Within PBEsol, an atomically thin sheet of VSn3S8 (ε_biax = +1.5% in plane) is found to have a mean nearest-neighbour (NN) spacing of 2.465 angstrom, a thickness excluding van der Waals radii of 2.953 angstrom, a shortest Sn nearest-neighbour distance of 2.568 angstrom and a longest Sn–X distance (X = first-shell neighbor) of 2.586 angstrom.

Within PBEsol, an atomically thin sheet of Zr4S5Se3 (ε_biax = +3.2% in plane) is found to have a mean nearest-neighbour (NN) spacing of 2.599 angstrom, a thickness excluding van der Waals radii of 3.176 angstrom, a shortest S nearest-neighbour distance of 2.561 angstrom and a longest S–X distance (X = first-shell neighbor) of 2.579 angstrom.

Fe3PbSn in #166 (under +5.4% shear between [0001] and [1-100]) was studied in PBE, where its mean nearest-neighbour (NN) spacing equals 2.593 angstrom, its shortest Fe nearest-neighbour distance equals 2.496 angstrom and its longest Fe–X distance (X = first-shell neighbor) equals 2.936 angstrom.

Within PBEsol, Sc2AlBiO6 in R3 (+2% biaxial strain in the (0001) plane, other dimensions held) is found to have a mean nearest-neighbour (NN) spacing of 2.037 angstrom, a shortest Bi nearest-neighbour distance of 2.349 angstrom and a longest Bi–X distance (X = first-shell neighbor) of 2.458 angstrom.

Within PBEsol, TiSi6C7 in #160 ((0001) in-plane biaxial strain of +1.5%, no out-of-plane cell relaxation) is found to have a mean nearest-neighbour (NN) spacing of 1.909 angstrom, a shortest Ti nearest-neighbour distance of 1.992 angstrom and a longest Ti–X distance (X = first-shell neighbor) of 2.062 angstrom.

Within PBE, MgCu2HfO4 in #187 (in the unit cell of MgCu2TiO4) is found to have a mean nearest-neighbour (NN) spacing of 2.037 angstrom and a mean distance between the hafnium site and the 5 closest atoms of 2.051 angstrom.

Ba3HfZr2O9 in #65 (in the unit cell of Pb3HfZr2O9) was studied in PBEsol, where its mean nearest-neighbour (NN) spacing equals 2.235 angstrom and its average Ba-site bond length (first coordination sphere) equals 2.922 angstrom.

Within PBE, Sn2Cd2Se3Te in #47 (in the unit cell of Sn2Ge2Se3Te) is found to have a mean nearest-neighbour (NN) spacing of 2.937 angstrom and a mean distance between the cadmium site and the 6 closest atoms of 2.987 angstrom.

Within r2SCAN, TaVO5 in #25 (under +3% shear between [010] and [001]) is found to have a mean nearest-neighbour (NN) spacing of 1.798 angstrom, a shortest O nearest-neighbour distance of 1.600 angstrom and a longest O–X distance (X = first-shell neighbor) of 2.048 angstrom.

Within PBEsol, an atomically thin sheet of SnPtS2Te2 is found to have a mean nearest-neighbour (NN) spacing of 2.533 angstrom, a thickness excluding van der Waals radii of 3.087 angstrom, a unit-cell edge length a of 3.785 angstrom, a b of 6.519 angstrom and a mean distance between the tin site and the 3 closest atoms of 2.587 angstrom.

Within PBEsol, MoW2N3 in #190 (remark: doubtful: the cell's symmetry or starting geometry may have kept it from a lower structure) is found to have a mean nearest-neighbour (NN) spacing of 2.174 angstrom, a shortest N nearest-neighbour distance of 2.169 angstrom and a longest N–X distance (X = first-shell neighbor) of 2.184 angstrom.

HfRuSi in #216 (in the unit cell of HfCoSi) was studied in PBEsol, where its mean nearest-neighbour (NN) spacing equals 2.476 angstrom and its mean distance between the ruthenium site and the 8 closest atoms equals 2.476 angstrom.

Within PBEsol, TiWO5 in #31 (under +1.2% shear between [100] and [001]) is found to have a mean nearest-neighbour (NN) spacing of 1.809 angstrom, a shortest Ti nearest-neighbour distance of 1.697 angstrom and a longest Ti–X distance (X = first-shell neighbor) of 1.697 angstrom.

HfTaCSi in #160 ((0001) in-plane biaxial strain of +2.4%, no out-of-plane cell relaxation) was studied in PBE, where its mean nearest-neighbour (NN) spacing equals 2.382 angstrom, its shortest C nearest-neighbour distance equals 2.232 angstrom and its longest C–X distance (X = first-shell neighbor) equals 2.290 angstrom.

Within r2SCAN, ZrTiVSi3 in #38 (under +1.5% shear between [001] and [010]) is found to have a mean nearest-neighbour (NN) spacing of 2.615 angstrom, a shortest Zr nearest-neighbour distance of 2.757 angstrom and a longest Zr–X distance (X = first-shell neighbor) of 2.901 angstrom.

Ba2TiReO6 in #225 (in the unit cell of Sr2TiReO6) was studied in PBEsol, where its mean nearest-neighbour (NN) spacing equals 2.114 angstrom and its mean distance between the barium site and the 12 closest atoms equals 2.763 angstrom.

Al4N3As in #156 (in the unit cell of Al4N3P) was studied in r2SCAN+D3(BJ), where its mean nearest-neighbour (NN) spacing equals 2.004 angstrom and its average As-site bond length (first coordination sphere) equals 2.691 angstrom.

SrAl2 in #227 (in the unit cell of SrPd2) was studied in PBE, where its mean nearest-neighbour (NN) spacing equals 2.967 angstrom and its mean distance between the aluminum site and the 6 closest atoms equals 2.805 angstrom.

Within PBEsol, wurtzite MgTe in P63mc (+4.5% biaxial strain in the (10-10) plane, other dimensions held) is found to have a mean nearest-neighbour (NN) spacing of 2.850 angstrom, a shortest Te nearest-neighbour distance of 2.850 angstrom and a longest Te–X distance (X = first-shell neighbor) of 2.893 angstrom.

An atomically thin sheet of NbWSe4 (ε_biax = +0.5% in plane) was studied in PBEsol, where its mean nearest-neighbour (NN) spacing equals 2.540 angstrom, its thickness excluding van der Waals radii equals 3.387 angstrom, its shortest W nearest-neighbour distance equals 2.526 angstrom and its longest W–X distance (X = first-shell neighbor) equals 2.548 angstrom.

TiSiC2 in #8 ((001) in-plane biaxial strain of +2.4%, no out-of-plane cell relaxation) was studied in PBE, where its mean nearest-neighbour (NN) spacing equals 1.961 angstrom, its shortest C nearest-neighbour distance equals 1.894 angstrom and its longest C–X distance (X = first-shell neighbor) equals 2.129 angstrom.

TiNb2N3 in P4/mmm (+2.25% shear strain between [110] and [001]) was studied in PBEsol, where its mean nearest-neighbour (NN) spacing equals 2.140 angstrom, its shortest Ti nearest-neighbour distance equals 2.129 angstrom and its longest Ti–X distance (X = first-shell neighbor) equals 2.166 angstrom.

Within PBEsol, Re2Zn in #139 (in the unit cell of Re2Al) is found to have a mean nearest-neighbour (NN) spacing of 2.595 angstrom and a mean distance between the zinc site and the 14 closest atoms of 2.830 angstrom.

Within PBE, an atomically thin sheet of InSbSe2Te is found to have a mean nearest-neighbour (NN) spacing of 2.839 angstrom, a thickness excluding van der Waals radii of 6.872 angstrom, a unit-cell edge length a of 4.137 angstrom and a mean distance between the indium site and the 3 closest atoms of 2.715 angstrom.

Within PBEsol, Ni3Cu3Sn2 in #6 (under +3% shear between [010] and [001]) is found to have a mean nearest-neighbour (NN) spacing of 2.549 angstrom, a shortest Sn nearest-neighbour distance of 2.589 angstrom and a longest Sn–X distance (X = first-shell neighbor) of 2.735 angstrom.

Within r2SCAN, MgZnO2 in #166 (+3% [11-20] uniaxial strain, lateral dimensions fixed) is found to have a mean nearest-neighbour (NN) spacing of 2.114 angstrom, a shortest O nearest-neighbour distance of 2.104 angstrom and a longest O–X distance (X = first-shell neighbor) of 2.171 angstrom.

hexagonal close-packed Li was studied in PBEsol (remark: doubtful), where its mean nearest-neighbour (NN) spacing equals 3.064 angstrom, its c equals 5.000 angstrom and its mean distance between the lithium site and the 12 closest atoms equals 3.066 angstrom. Measurements on it find a = 3.111, c = 5.093 Å (78 K, diffraction).

Si2GeSn in Cm (+3.6% shear strain between [010] and [100]) was studied in PBEsol, where its mean nearest-neighbour (NN) spacing equals 2.432 angstrom, its shortest Ge nearest-neighbour distance equals 2.393 angstrom and its longest Ge–X distance (X = first-shell neighbor) equals 2.650 angstrom.

Pb2TiZrO6 in P4/mmm (on the lattice of Pb2HfZrO6) was studied in PBEsol, where its mean nearest-neighbour (NN) spacing equals 2.179 angstrom and its mean distance between the titanium site and the 6 closest atoms equals 2.024 angstrom.

An atomically thin sheet of W2MoS4Se2 (ε_biax = +4% in plane) was studied in PBEsol, where its mean nearest-neighbour (NN) spacing equals 2.449 angstrom, its thickness excluding van der Waals radii equals 3.210 angstrom, its shortest Se nearest-neighbour distance equals 2.539 angstrom and its longest Se–X distance (X = first-shell neighbor) equals 2.550 angstrom.

Within PBE, GaAlNAs in #25 (under +1.8% shear between [001] and [100]) is found to have a mean nearest-neighbour (NN) spacing of 2.111 angstrom, a shortest N nearest-neighbour distance of 1.970 angstrom and a longest N–X distance (X = first-shell neighbor) of 2.116 angstrom.

Bi2O2Te in #139 (in the unit cell of Bi2O2Se) was studied in LDA, where its mean nearest-neighbour (NN) spacing equals 2.476 angstrom and its mean distance between the tellurium site and the 20 closest atoms equals 3.499 angstrom.